{"formula": "Ba2TaSnO6", "sg": "P4/mmm", "xc": "HSE06", "volume [Å³ per atom]": 14}
{"formula": "Rh3Co2", "sg": "Cmmm, orthorhombic", "xc": "r²SCAN", "remark": "doubtful", "volume [Å³ per atom]": 13}
{"formula": "In6AlAs2Sb5", "sg": "Cm, monoclinic", "xc": "GGA-PBEsol", "volume [Å³ per atom]": 32}
{"formula": "Zn3GeO4", "sg": "P1, triclinic", "xc": "SevenNet-0 (machine-learned potential)", "volume [Å³ per atom]": 15}
{"formula": "post-perovskite MgGeO3", "sg": "Cmcm", "case": "+2% biaxial strain in the (100) plane", "xc": "r²SCAN", "volume [Å³ per atom]": 9, "experimental value": "unstrained MgGeO3 (C2/c): volume 10.88 Å³/atom (293 K, diffraction)"}
{"formula": "HfMoCN", "sg": "P3m1, trigonal", "xc": "PET-OMat-S (machine-learned potential)", "volume [Å³ per atom]": 11}
{"formula": "Li4AuCu3", "sg": "Pmm2, orthorhombic", "xc": "LDA", "volume [Å³ per atom]": 13}
{"formula": "Co3Ni5Ge4", "sg": "P3m1, trigonal", "xc": "GGA-PBEsol", "volume [Å³ per atom]": 11}
{"formula": "Ag2InBi2", "sg": "P21/m", "xc": "PET-OMat-S (machine-learned potential)", "volume [Å³ per atom]": 27}
{"formula": "Hf2Fe2Zn", "sg": "Immm, orthorhombic", "xc": "r²SCAN", "volume [Å³ per atom]": 15}
{"formula": "TaCu5", "sg": "P-62m", "case": "+3% uniaxial strain along [0001]", "xc": "ADP (force field)", "remark": "doubtful: it relaxed to a cell whose proportions differ from the given one's by over 8%", "volume [Å³ per atom]": 14}
{"formula": "Zn3MgS4", "sg": "Cmmm, orthorhombic", "xc": "GGA-PBEsol", "volume [Å³ per atom]": 16}
{"formula": "Au4CuAg4", "sg": "I-42m, tetragonal", "xc": "r²SCAN", "volume [Å³ per atom]": 18}
{"formula": "Ga5AlN3P3", "sg": "Cm", "xc": "PET-MAD-S 1.6 (machine-learned potential)", "volume [Å³ per atom]": 15}
{"formula": "TiVPtS6", "sg": "Cm, monoclinic", "case": "-1% biaxial strain in the (010) plane", "xc": "LDA", "volume [Å³ per atom]": 17}
{"formula": "B1 CdO", "case": "+1.6% biaxial strain in the (001) plane", "xc": "r²SCAN", "volume [Å³ per atom]": 13, "experimental value": "unstrained CdO (Fm-3m): volume 12.94 Å³/atom (diffraction)"}
{"formula": "Au2InBi2", "sg": "P6_3/mmc, hexagonal", "case": "at 2 GPa", "xc": "MS-B86bl", "volume [Å³ per atom]": 25}
{"formula": "Pb3HgS4", "sg": "P4/mmm, tetragonal", "xc": "LDA", "volume [Å³ per atom]": 24}
{"formula": "SnPt3S4Se4", "sg": "P3m1, trigonal", "case": "at 2 GPa", "xc": "SCAN+rVV10", "volume [Å³ per atom]": 20}
{"formula": "BeZn3S2Se2", "sg": "R3m, rhombohedral", "xc": "GGA-PBEsol", "volume [Å³ per atom]": 19}
{"formula": "InSnS", "sg": "R-3m", "xc": "rev-vdW-DF2", "volume [Å³ per atom]": 30}
{"formula": "Ag12CuIn3", "sg": "P4/mmm, tetragonal", "case": "-1.2% uniaxial strain along [110]", "xc": "GGA-PBEsol", "volume [Å³ per atom]": 17}
{"formula": "Zr3NbCN3", "sg": "P4/mmm, tetragonal", "xc": "HSE06", "volume [Å³ per atom]": 12}
{"formula": "AlB2-type ZrB2", "case": "-1% uniaxial strain along [0001]", "xc": "MS-PBEl", "volume [Å³ per atom]": 10, "experimental value": "unstrained ZrB2 (P6/mmm): volume 10.18 Å³/atom (diffraction)"}